First-principles data

GGA-PBEsol gives K₂Br₃ [No. 167] (6 GPa) a lattice parameter a of 8.216 Å, a unit cell dimension c of 13.55 Å, a mass density of 3.997 g cm⁻³, an average nearest-neighbour interatomic distance of 2.954 Å, a shortest Br nearest-neighbour distance of 2.992 Å and a longest Br bond length in the first coordination shell of 3.013 Å.
GGA-PBE gives KNaSbNbO₆ [No. 216] (under biaxial strain of +1.5% in the (110) plane) (remark: without LO-TO splitting) a top zone-centre optical mode of 820 cm⁻¹.
PET-OMat-S (machine-learned potential) gives MgCdNF [No. 156] (under biaxial strain of +3% in the (0001) plane) (remark: without LO-TO splitting) a top zone-centre optical mode of 529 cm⁻¹.
HSE06 hybrid DFT predicts that HfTiPt₂S₈ [No. 12] has a computed minimum direct energy gap of 1.554 eV.
PET-OMAD-S+D3(BJ) (machine-learned potential) gives NaBBr₄ [No. 63] an E_f of -1.1 eV per atom.
WC gives A15 Nb₃Pt (4 GPa) an average DOS within approximately ±0.2 eV of the Fermi level of 1.182 states/eV per atom.
HSE03 predicts that TiHfO₄ [No. 216] (in the GeHfO₄ lattice) has a computed minimum direct energy gap of 5.904 eV.
DFT-LDA gives stishovite (silicon(IV) oxide) a mean atomic volume of 8 Å³ per atom. Experimentally, it has a volume of 7.75 Å³/atom (diffraction).